First-principles data

- Ag3Cu3Sn2 [Pmm2]: MACE-MPA-0 (machine-learned potential) (remark: without LO-TO splitting) highest zone-center phonon frequency 165 cm⁻¹
- orthorhombic ordered SrZr0.5Ti0.5O3 [Amm2]: SevenNet-l3i5+D3(BJ) (machine-learned potential) bulk modulus 134 GPa
- spinel CoCr2O4 [Fd-3m], -1.6% equibiaxial strain in (001): MACE-MPA-0 (machine-learned potential) volume 10.6 Å³ per atom [lab value: unstrained CoCr2O4 (Fd-3m): volume = 10.34 Å³/atom (diffraction)]
- monoclinic CdO2Sn [Cm], lattice fixed to that of SnGeO2: rev-vdW-DF2 hole mass (harmonic mean over directions) 0.919 m_e
- trigonal Br6LiRb2Rh [P-3m1]: PET-MAD-S 1.6 (machine-learned potential) (remark: without LO-TO splitting) highest zone-center phonon frequency 294 cm⁻¹
- orthorhombic ordered Sn0.5Si0.5O2 [Cmmm], +1.5% biaxial strain in (010), no Poisson relaxation: PW91 theoretical smallest direct gap 0.944 eV
- tetragonal CuGd2O4 [I4/mmm], +1.5% equibiaxial strain in (001): MACE-MPA-0 (machine-learned potential) energy relative to the unstrained cell 6.619 meV/atom, mean in-plane stress, positive in tension 5.312 GPa
- CuZr [Pm-3m]: DFT-PBE density of states within about 0.2 eV of the Fermi level 1.417 states/eV per atom, mean Fermi velocity 2.917 10⁵ m/s, largest spin moment on one atom 0.000 μB
- WSSe [P-6m2]: DFT-PBEsol (remark: doubtful: it includes the strain energy of another functional's geometry) formation energy -0.74 eV per atom
- GeSiO4 [P21]: PBE+D3(BJ) theoretical smallest direct gap 4.215 eV
- rhombohedral ordered Ge0.9Si0.1 [R3m]: DFT (LDA) shear modulus (Hill average) 57.18 GPa, Young's modulus (Hill average) 137.0 GPa, elastic constant C11 159.3 GPa, elastic constant C12 38.28 GPa, elastic constant C13 29.41 GPa
- rhombohedral C7Ta3Ti2V2 [R-3m]: DFT-r2SCAN density of states within about 0.4 eV of the Fermi level 0.336 states/eV per atom